Computed values

Zr₂Mo₂Si (C2/m, #12) was studied in r2SCAN meta-GGA, where its volume equals 18 Å³ per atom. Within r2SCAN meta-GGA, Mg3Mn2N4 (C2/c) is found to have a volume of 11 Å³ per atom. La₂TbTiO₆ (P2₁/c, #14) was studied in r2SCAN+U, where its volume equals 14 Å³ per atom. Within HSE06 hybrid DFT, La₅P₃Te (R3m, #160) is found to have a volume of 31 Å³ per atom. Within r2SCAN meta-GGA, ordered IrSn₀.₅Ge₀.₅ (Pmmn, #59) is found to have a volume of 18 Å³ per atom. V₅Ge₃ (P4/mmm, #123) was studied in r2SCAN meta-GGA, where its volume equals 14 Å³ per atom. Measurements on V5Ge3 (P63/mcm) find a volume of 14.23 Å³/atom (diffraction). LiMgCo₃Sn₃ (P3̄m1, #164) was studied in r2SCAN meta-GGA, where its volume equals 18 Å³ per atom. PtGaTaTe₅ (P6₃mc, #186) was studied in r2SCAN+rVV10, where its volume equals 28 Å³ per atom. Within r2SCAN+rVV10, Ca₃Al₂As₄ (Pnnm, #58) is found to have a volume of 24 Å³ per atom. Mo₂SiO₅ (P1̄, #2) was studied in r2SCAN meta-GGA, where its volume equals 11 Å³ per atom. Zr₃Pt₄Sb₄ (P4̄3m, #215) was studied in r2SCAN meta-GGA, where its volume equals 23 Å³ per atom. Sr₂ZnSiS₅ (P2₁/c, #14) was studied in r2SCAN meta-GGA, where its volume equals 24 Å³ per atom.